First-principles data

Compound & Space group & System & Functional & Remark & Result & observed \\
\hline
calcium titanium oxide (CaTiO3) & #99 & - & PBE+SOC & - & calculated bandgap energy 2.20 eV & CaTiO3 (Pnma): band gap = 3.6 eV (approximate) \\
La2RuAlO6 & I4/m & - & PBE & - & lowest Γ-point phonon frequency excluding acoustic modes (imaginary reported as negative) -105.3 cm^-1 & - \\
ordered Cd0.5Zn0.5O & #156 & on the lattice of MgZnO2 & PBE & - & calculated bandgap energy 0.00 eV & - \\
WSiC2 & #186 & - & PET-OMat-S (machine-learned potential) & - & lowest Γ-point phonon frequency excluding acoustic modes (imaginary reported as negative) 58.69 cm^-1 & - \\
ordered Hf0.5Ti0.5Ge & #65 & - & LDA & doubtful & Fermi velocity averaged over the Fermi surface 3.935 10⁵ m/s & - \\
Co4CdZnO8 & #216 & - & PBEsol & - & reciprocal of the direction-averaged inverse hole effective mass 3.775 m_0 & - \\
ZrPtS4 & P2/m & -0.75% biaxial strain in the (100) plane & rev-vdW-DF2 & - & average volume per atom 20.2 Å^3/atom & - \\
rutile vanadium(IV) oxide & #136 & started as P21/c & PBEsol & doubtful: it includes the strain energy of another functional's geometry & energy difference ΔE with respect to the I4/mmm phase -9.60 meV atom⁻¹ & - \\
Co3Y2P4 & #72 & - & PBE & - & maximum atom-resolved spin moment 0.520 μB & - \\
PbRuSr2O6 & #123 & - & MACE-MPA-0 (machine-learned potential) & - & average volume per atom 14.3 Å^3/atom & - \\
ZnAg3Mg2 & #166 & - & MACE-MPA-0 (machine-learned potential) & - & arithmetic mean of the Voigt and Reuss shear moduli 29.03 GPa; E_VRH 76.43 GPa; second-order elastic constant C11 116.8 GPa; second-order elastic constant C12 52.07 GPa; second-order elastic constant C13 44.03 GPa; second-order elastic constant C33 110.8 GPa & - \\
WNbS3Te & #25 & - & LDA & - & DOS near EF (about ±0.4 eV) 0.452 states/eV per atom & - \\
BN & F-43m & +2% biaxial strain in the (001) plane & r2SCAN & - & strain energy 12.63 meV atom⁻¹; half-trace of the in-plane stress tensor (compression negative) 17.13 GPa & - \\
Al2GaInN4 & #156 & - & LDA & - & arithmetic mean of the Voigt and Reuss shear moduli 94.41 GPa; E_VRH 242.5 GPa; second-order elastic constant C11 320.8 GPa; second-order elastic constant C12 124.9 GPa; second-order elastic constant C13 103.9 GPa & - \\
AlFeLa2O6 & #87 & -3% biaxial strain in the (110) plane & MACE-MPA-0 (machine-learned potential) & - & strain energy 19.75 meV atom⁻¹; half-trace of the in-plane stress tensor (compression negative) -9.291 GPa & - \\
B20 nickel monosilicide & - & - & PET-MAD-S 1.6 (machine-learned potential) & - & average volume per atom 11.2 Å^3/atom & NiSi (Pnma): volume = 12.10 Å³/atom (diffraction) \\